DFT results

1. tetragonal yttrium copper silicide (YCu₄Si₃) [P4/mmm, no. 123]: DFT (r2SCAN) V/N 14.9 Å³ per atom
2. cubic Hf₄Ir₇Ga₆ intermetallic [Im3̄m, no. 229]: DFT (r2SCAN) V/N 15.9 Å³ per atom
3. orthorhombic silver zirconium nitride (AgZr₆N₄) [Cmcm, no. 63]: DFT (r2SCAN) V/N 14.6 Å³ per atom
4. orthorhombic magnesium nickel silicide (Mg₃Ni₆Si₅) [Pmmn, no. 59]: DFT (r2SCAN) V/N 13.0 Å³ per atom
5. orthorhombic niobium beryllium silicide (NbBeSi) [Pnma, no. 62]: DFT (r2SCAN) V/N 12.6 Å³ per atom
6. tetragonal silver cadmium indium fluoride (AgCdInF₆) [P4₂nm, no. 102]: DFT (r2SCAN) V/N 15.6 Å³ per atom
7. triclinic C₇H₇NO₃S [P1̄, no. 2]: r2SCAN+rVV10 V/N 9.6 Å³ per atom [observed: volume 10.10 Å³/atom (120 K, diffraction)]
8. monoclinic C₁₇H₁₂O₅ [P2₁, no. 4]: r2SCAN+rVV10 V/N 9.2 Å³ per atom
9. trigonal LiThPt₂Ga₂ intermetallic [P3̄m1, no. 164]: DFT (r2SCAN) V/N 18.4 Å³ per atom
10. tetragonal ReTeSCl₄ [I4̄, no. 82]: r2SCAN+rVV10 V/N 27.3 Å³ per atom
11. orthorhombic yttrium palladium silicide (Y₄PdSi₃) [Pmm2, no. 25]: DFT (r2SCAN) V/N 22.2 Å³ per atom
12. orthorhombic zirconium manganese germanide (Zr₃Mn₄Ge₄) [Immm, no. 71]: DFT (r2SCAN) V/N 16.7 Å³ per atom
13. rhombohedral zinc chromium oxide (Zn₃Cr₃O₈) [R3̄m, no. 166]: r2SCAN+U V/N 10.4 Å³ per atom
14. hexagonal chromium phosphide (Cr₅P₃) [P6₃/mcm, no. 193]: DFT (r2SCAN) V/N 11.9 Å³ per atom
15. orthorhombic barium strontium iron oxide (BaSrFeO₄) [Cmcm, no. 63]: r2SCAN+U V/N 14.2 Å³ per atom
16. monoclinic rubidium plutonium fluoride (RbPuF₅) [C2/c, no. 15]: DFT (r2SCAN) V/N 24.1 Å³ per atom
17. monoclinic cesium neptunium oxide (CsNp₂O₇) [Pm, no. 6]: r2SCAN+U V/N 17.4 Å³ per atom
18. orthorhombic LaMgGa₂ intermetallic [Pnma, no. 62]: DFT (r2SCAN) V/N 23.4 Å³ per atom
19. tetragonal lithium ruthenium arsenide (LiRuAs) [P4/nmm, no. 129]: DFT (r2SCAN) V/N 16.4 Å³ per atom
20. Ba2GaIrO6 [Fm-3m]: DFT (r2SCAN) V/N 12.8 Å³ per atom
21. cubic V₆FeGa intermetallic [Pm3̄, no. 200]: DFT (r2SCAN) V/N 13.0 Å³ per atom
22. tetragonal YHf₂Pt₂ intermetallic [I4/mmm, no. 139]: DFT (r2SCAN) V/N 22.3 Å³ per atom
23. monoclinic AlSb₂Te₂BrCl₄ [C2/c, no. 15]: r2SCAN+rVV10 V/N 28.9 Å³ per atom [observed: volume 28.50 Å³/atom (100 K, diffraction)]
24. monoclinic calcium yttrium scandium arsenide (CaY₂ScAs₄) [P2/m, no. 10]: DFT (r2SCAN) V/N 24.0 Å³ per atom